Simulation summary

compound  symmetry  system  functional  remark  result  measured
MgSb2O6  P-31m  -  vdW-DF2  -  volume 12.5 Å³ per atom  MgSb2O6 (P42/mnm): volume 10.97 Å³/atom (diffraction)
Cd3Zn2S3Se2  Imm2  -  TM  doubtful: it includes the strain energy of another functional's geometry  formation energy -0.60 eV per atom  -
Pb5SiO8  P-1  -  hybrid DFT (HSE06)  -  onset of strong absorption (10 per μm) 3.577 eV; reflectance at 589 nm 17.84 %; refractive index at 589 nm 2.462; extinction coefficient at 589 nm 0.000; refractive index at 193 nm 2.040; extinction coefficient at 193 nm 1.484  -
ScV2B6  P6/mmm  -  hybrid DFT (HSE06)  -  formation energy -0.87 eV per atom  -
MgCd3S3Se  P4/mmm  -  hybrid DFT (HSE06)  -  calculated smallest direct gap 1.690 eV  -
NbAl2LiO6  R3  -  hybrid DFT (HSE06)  -  calculated smallest direct gap 5.304 eV; hole mass (harmonic mean over directions) 2.145 m_e  -
ZrCdN2  I41/amd  -  WC  -  elastic constant C33 216.7 GPa; elastic constant C44 93.71 GPa; Poisson's ratio (Hill average) 0.298; longitudinal speed of sound in a polycrystal 6.387 km/s; transverse speed of sound in a polycrystal 3.424 km/s; elastic Debye temperature 486.9 K  -
Ga4Ta3  Immm  -  r2SCAN+rVV10  -  density of states within about 0.2 eV of the Fermi level 0.451 states/eV per atom  -
Al2Pt2La  P4/nmm  -  DFT (r2SCAN)  -  volume 19.5 Å³ per atom  -
Sn2Ru  Fm-3m  -  v2-sregTM  -  calculated band gap 0.00 eV  -
FeScC2  P4/nmm  -  DFT (r2SCAN)  doubtful  volume 10.3 Å³ per atom  -
ScTaRu  Pmmm  -  DFT (PBEsol)  -  formation energy -0.29 eV per atom  -
Sr2HfNbS6  P4/mmm  -  DFT (r2SCAN)  -  formation energy -1.75 eV per atom  -
RbKHfCl6  I-4  -  PET-OMAD-S+D3(BJ) (machine-learned potential)  -  formation energy -2.12 eV per atom  -
Nb10Ta  C2/m  -  DFT (PBEsol)  -  density of states within about 0.4 eV of the Fermi level 1.383 states/eV per atom  -
GaCo5C2  Immm  (001)-plane biaxial strain: +1%  DFT (PBEsol)  doubtful  spin polarisation near the Fermi level -9.73 %  -
HgCd3S3Se  P4/mmm  -  DFT (LDA)  doubtful  extinction coefficient at 589 nm 0.281  -
Hf2ZrVN4  Pmmm  -  DFT (PBEsol)  doubtful: the run may have ended in a false, metastable or unconverged electronic or spin state  volume 10.8 Å³ per atom  -
NiRhCo4  P-6m2  -  DFT (PBEsol)  -  shear modulus (Hill average) 116.9 GPa; Young's modulus (Hill average) 301.8 GPa; elastic constant C11 414.4 GPa; elastic constant C12 175.7 GPa; elastic constant C13 135.9 GPa; elastic constant C33 444.4 GPa  -
TaNiF6  Fm-3m  -  MACE-MPA-0 (machine-learned potential)  -  shear modulus (Hill average) 22.10 GPa; Young's modulus (Hill average) 59.62 GPa; elastic constant C11 178.0 GPa; elastic constant C12 9.38 GPa; elastic constant C44 4.75 GPa; Poisson's ratio (Hill average) 0.348  -
CIn4Cl6O  R3m  -  HSE06+D3  -  calculated smallest direct gap 2.861 eV  -
Sn2Cr  P6222  +1.5% (0001) biaxial strain, out-of-plane dimension fixed  DFT (r2SCAN)  doubtful  energy relative to the unstrained cell 4.260 meV/atom; mean in-plane stress, positive in tension 1.969 GPa  -
Ge5Si2  R3m  at 4.5 gigapascals  DFT (r2SCAN)  -  change in volume -4.920 %  -
CoSrS2  P4/nmm  -  DFT (r2SCAN)  doubtful: the cells may be in different spin or electronic states, so their differences needn't come from the stated change  density 4.499 g/cm³; mean distance to the nearest neighbour 2.440 Å; lattice constant a 4.234 Å; lattice constant c 8.675 Å; mean distance from the Sr site to its 14 nearest neighbours 3.306 Å  -